- OsO(PO4) [C2/c, no. 15]: r²SCAN shifted to the HSE06 gap 589 nm absorption coefficient due to k-conserving transitions 9.5 per μm
- V2NiPt6 [Fmmm]: r²SCAN + SOC MAE per unit volume 3.51 MJ/m³, magnetocrystalline energy 1.4 meV per magnetic atom, anisotropy field 32 T, magnetic hardness parameter κ 7.72, theoretical maximum energy product 15 kJ/m³
- La4AuSn8 [Pmm2], 197Au Mössbauer spectrum: r2SCAN Au quadrupole splitting 0.24 mm/s, principal EFG component Vzz at the Au site 2.30 ×10²¹ V/m², quadrupole asymmetry parameter for gold 0.03
- Ag4Au4Al [I4/mmm], 197Au Mössbauer spectrum: r2SCAN Au quadrupole splitting 0.77 mm/s, principal EFG component Vzz at the Au site 6.31 ×10²¹ V/m², quadrupole asymmetry parameter for gold 0.99
- V2MnIr2CuAl2 [P-4m2, no. 115]: r²SCAN + SOC MAE per unit volume 1.28 MJ/m³, magnetocrystalline energy 0.86 meV per magnetic atom
- Ru3Sr on amorphous SiO2: r2SCAN (remark: a learned potential made the glass; the effective work function missed its lab check) ideal work of separation with unrelaxed surfaces 1.739 J/m^2
- strontium manganese niobium oxide Sr2MnNbO6 [I4/m, no. 87]: r²SCAN+U ΔHf -3.02 eV atom⁻¹
- U2Ni21B6 [Fm-3m]: r2SCAN first (lowest) plasmon energy 16.69 eV
- IrSbSe [P21/c, no. 14], Ir-193 Mossbauer data: r2SCAN Ir quadrupole splitting 1.05 mm/s, principal EFG component Vzz at the Ir site 5.95 ×10²¹ V/m², quadrupole asymmetry parameter for iridium 0.96
- CsPuSeF2 [Cmcm, no. 63]: r²SCAN+rVV10 Se 4p PDOS per atom integrated over occupied states 4.5, mean energy of the filled selenium 4p states measured from the Fermi level -3.08 eV, F 2p PDOS per atom integrated over occupied states 5.6, mean energy of the filled fluorine 2p states measured from the Fermi level -5.60 eV
- gallium arsenide (100) with an indium phosphide (100) overlayer, coincidence cell 2: r²SCAN+rVV10 separation work 2.19 J/m^2, interfacial dipole step Δ_dip -0.07 eV
- Y2Ni3IrP4 [P-4m2], 193Ir Mössbauer spectrum: r2SCAN Ir quadrupole splitting -2.37 mm/s, principal EFG component Vzz at the Ir site -15.4 ×10²¹ V/m², quadrupole asymmetry parameter for iridium 0.00
- nickel nitride Ni4N [Pm-3m, no. 221]: r2SCAN Ni 3d PDOS per atom integrated over occupied states 8.7, mean energy of the filled nickel 3d states measured from the Fermi level -2.00 eV, N 2p PDOS per atom integrated over occupied states 4.3, mean energy of the filled nitrogen 2p states measured from the Fermi level -7.00 eV
- zirconium copper silicide Zr2CuSi [P21/m, no. 11]: r2SCAN net magnetization 0.00 μB/atom
- Y-Ir-Pt-In compound Y3IrPt2In3 [P-62m, no. 189]: r2SCAN principal EFG component Vzz at the Ir site 15.0 ×10²¹ V/m², quadrupole asymmetry parameter for iridium 0.00, absolute value of the nuclear quadrupole coupling constant of iridium 296 MHz, position of the highest-frequency peak in the iridium NQR spectrum 148 MHz
- LaIrCN [P4/nmm]: r2SCAN absolute value of the nuclear quadrupole coupling constant of iridium 255 MHz, position of the highest-frequency peak in the iridium NQR spectrum 128 MHz, principal EFG component Vzz at the C site -1.76 ×10²¹ V/m²
- LaPdSbO6 [P312, no. 149], tungsten-on-antimony substitution, in equilibrium with the phases into which the crystal would decompose: r²SCAN with HSE06 band edges defect formation enthalpy with the Fermi energy at midgap 0.66 eV
- LaFe2Al9 [I41/amd]: r2SCAN mean Bader charge on iron atoms -3.59 e, mean Bader charge on aluminum atoms 0.65 e
- strontium lanthanum tungsten oxide SrLa2WO7 [P21/c, no. 14]: r2SCAN e⁻ polaron eff. mass 12 m_e
- lead sulfide (100)/tellurium dioxide (101) heterojunction: r²SCAN+rVV10 with HSE06 band edges (remark: this method missed its lab check) Ec(PbS) - Ec(TeO2) -1.02 eV
- Fe-Zn compound Fe13Zn3 [Amm2, no. 38]: r²SCAN + SOC MAE per unit volume 0.035 MJ/m³, magnetocrystalline energy 0.0033 meV per magnetic atom
- potassium strontium vanadium oxide KSrVO4 [P212121, no. 19], at 600 K: r2SCAN heat-capacity-weighted phonon–phonon linewidth in per cent of frequency 6.8
- ZnCr1.5V0.5O4 [Fd-3m, no. 227], randomly mixed alloy: r²SCAN+U net spin magnetization 0.00 μB/atom
- PZT 50/50 (100) [perovskite (110)] with a ruthenium diboride (110) overlayer: r²SCAN+rVV10 (remark: this method failed a lab check: work of separation) separation work 1.82 J/m^2
- BiSiSe3 [R-3, no. 148], iodine-on-selenium substitution: HSE06 charge-state transition level (+/-) referenced to the VBM 0.97 eV, charge-state transition level (+/-) under the CBM 0.33 eV
- Nb-Ni-Pt compound NbNi2Pt2 [C2/c, no. 15]: r2SCAN principal EFG component Vzz at the Pt site -8.24 ×10²¹ V/m², quadrupole asymmetry parameter for platinum 0.03
- calcium iridium arsenide Ca3Ir2As4 [C2/m, no. 12]: r2SCAN principal EFG component Vzz at the Ir site 7.12 ×10²¹ V/m², quadrupole asymmetry parameter for iridium 0.70, absolute value of the nuclear quadrupole coupling constant of iridium 140 MHz, position of the highest-frequency peak in the iridium NQR spectrum 75.6 MHz
- GeO2 [I-4m2], at 300 K: r2SCAN lattice contribution to the thermal conductivity 9.7 W/mK, monoisotopic lattice thermal conductivity 9.9 W/mK, lattice thermal conductivity at a grain size of 100 nm 6.7 W/mK, lattice heat diffusivity 5.8 mm²/s, heat-capacity-weighted phonon–phonon linewidth in per cent of frequency 1.4; vs lab value: GeO2 (P42/mnm): thermal conductivity = 52.9 W/(m K) (film, 1100 nm, along c, 300 K, time-domain thermoreflectance)
- rubidium potassium osmium oxide Rb2K3OsO6 [C2/m, no. 12]: r2SCAN principal EFG component Vzz at the Os site 17.6 ×10²¹ V/m², quadrupole asymmetry parameter for osmium 0.07, absolute value of the nuclear quadrupole coupling constant of osmium 366 MHz, position of the highest-frequency peak in the osmium NQR spectrum 183 MHz
- barium gold scandium sulfide BaAuScS3 [P21/m, no. 11], Au-197 Mossbauer data: r2SCAN Au quadrupole splitting 2.25 mm/s, principal EFG component Vzz at the Au site 21.1 ×10²¹ V/m², quadrupole asymmetry parameter for gold 0.21
- olivine-type Li2ZnBr4, neutral zinc-site vacancy, Zn-rich: r2SCAN E_f 4.47 eV
- Fe-Al compound Fe2Al [Immm, no. 71]: r²SCAN + SOC MAE per unit volume 0.55 MJ/m³, magnetocrystalline energy 0.064 meV per magnetic atom, anisotropy field 0.89 T, magnetic hardness parameter κ 0.53, theoretical maximum energy product 477 kJ/m³